Simulation summary

Crystal & Symmetry & System & Functional & Remark & Result & experiment \\
\hline
Si:Ga ([Ga] = 10^20.1 cm⁻³) grown at 1200 °C & - & - & HSE (25% exact exchange in Si, 33% in Ge) defect energies in mass action & - & log₁₀ of the free-hole density nh in cm⁻³ 20.10; dopant chemical potential relative to saturation 0.0230 eV & - \\
Si, doped with 10^20 cm⁻³ B, grown at 1200 °C & - & - & VASP (PBEsol with hybrid band edges) & - & log₁₀ of the free-hole density nh in cm⁻³ 20.00; log10 of the compensating charge density in cm⁻³ 13.84; dopant chemical potential relative to saturation 0.0277 eV & - \\
NaAcSiSe4 & Ama2 & - & DFT-r2SCAN & - & cell volume per atom 27.8 A^3/atom & - \\
Al2PbTe4 & I-42m & - & HSE06+D3 & - & magnetic moment 0.00 μB/atom & - \\
GdLaBr6 & R3 & - & r2SCAN+rVV10 & - & formation energy -2.13 eV/atom & - \\
RhBa & P6_3/mmc & - & DFT-r2SCAN & - & magnetic moment 0.00 μB/atom & - \\
LaCsO2 & P6_3/mmc & - & DD-r2SCANH with spin-orbit coupling & - & calculated band-gap energy 5.30 eV & - \\
AlOI & Pca2_1 & - & r2SCAN+D4 & - & mass density 4.12 g/cm³ & - \\
simulated CH3Cl & - & - & our DFT code (PBE-D3) & - & lattice energy 33.9 kJ/mol; V_mol 36.2 cm³/mol; mass density 1.40 g/cm³ & - \\
ordered fcc (L1_2) Al3Sc at a degree of Sc richness of 0.2 & - & - & PBE surface energies in the Wulff construction & - & {100} area fraction 31.1 %; fractional area of the dominant facet family 40.2 % & - \\
AcAsO3 & P2_1/m & - & DFT-r2SCAN & - & formation energy -2.71 eV/atom & - \\
AcIr2B2 & I4/mmm & - & DFT-PBE & - & formation energy -0.61 eV/atom & - \\
Nb2LiKO6 & P4mm & - & HSE06+D3 & - & formation energy -2.61 eV/atom & - \\
Ir3Li & P-6m2 & - & DFT-PBE & - & cell volume per atom 14.2 A^3/atom & Ir3Li (Imm2): volume = 13.57 Å³/atom (diffraction) \\
SrCu2GeS4 & I222 & - & DFT-r2SCAN & - & cell volume per atom 21.1 A^3/atom & SrCu2GeS4 (P32): volume = 20.81 Å³/atom (diffraction) \\
TiLi4S4 & I222 & - & DFT-HSE06 & - & calculated Eg^dir 3.57 eV & - \\
ZnS2 & P-42_1m & - & DFT-r2SCAN & - & formation energy -0.50 eV/atom & - \\
CuScO2, doped with 10^20.4 cm⁻³ Ca, grown at 950 °C with anion share 0.6 and copper share 1 & - & - & HSE06 defect energies in mass-action equilibrium & in holes, at the solubility limit & log10 of the doping limit per cubic centimeter 18.79 & - \\
BeWN2 & P63/mmc & - & DFT-r2SCAN & - & formation energy -0.73 eV/atom & - \\
AlCdCl4 & P-1 & - & HSE06+D3 & - & formation energy -1.47 eV/atom & - \\
F/H-terminated Si3 slab strained by −1% with an areal electron density of 15×10¹² cm⁻² & - & - & VASP (PBE, rigid bands) & - & band gap change due to the Stark effect 31 meV; gate-stack CET 1.83 nm & - \\
Al2Tc2GeSi & P4mm & - & DFT-r2SCAN & - & cell volume per atom 13.8 A^3/atom & - \\
hydrogen in molybdenum with 10 ppm of scandium at +0.8 GPa and 220°C & - & - & PBE with harmonic transition-state theory and trapping & positive pressure is hydrostatic tension & decimal logarithm of the apparent diffusion coefficient in square metres per second -8.313; log10 of the permeation coefficient in mol/(m·s·√Pa) -14.69 & - \\
HfSrO3 & Pnma & - & DFT-r2SCAN & - & formation energy -3.65 eV/atom & formation enthalpy = -1784 kJ/mol (298 K, Kubaschewski's thermochemical tables) \\
Ni2Si & I4/mmm & (1 1 0) surface plane, no spin & DFT-PBE & - & vacuum work function 4.86 eV & Ni2Si (Pnma): work function = 4.9 eV \\
ceria (CeO2) & - & - & DFT-HSE06 & - & calculated Eg^dir 3.71 eV & smallest direct gap = 3.37 eV (fluorite, powder, diffuse reflectance) \\
α-SnO & P4/nmm & - & DFT-r2SCAN & - & cell volume per atom 17.9 A^3/atom & volume = 18.13 Å³/atom (296 K, diffraction) \\
SiC: 4H-SiC with 2 Cl and 1 H added, in charge state +2, structure ec2c7b & - & - & our DFT code (PBEsol) & - & E − E_initial -1.16 eV & - \\
CsCl-type YTl & Pm-3m & - & DFT-PBE & - & cell volume per atom 27.5 A^3/atom & volume = 26.39 Å³/atom (diffraction) \\
Chevrel-phase Mo6YS8 & - & (11-20) surface plane & DFT-r2SCAN & - & surface formation energy 0.57 J/m² & - \\
Na2CuAg3 & P63/mmc & - & DFT-r2SCAN & - & mass density 6.21 g/cm³; decomposition energy ΔEd (compound minus competing phases) 62 meV atom⁻¹; cohesive energy 2.44 eV/atom; electronic DOS g(EF) 0.27 per eV per atom & - \\
cubic LaH2 & - & (1 1 1) surface plane & DFT-PBE & - & surface formation energy 0.61 J/m² & - \\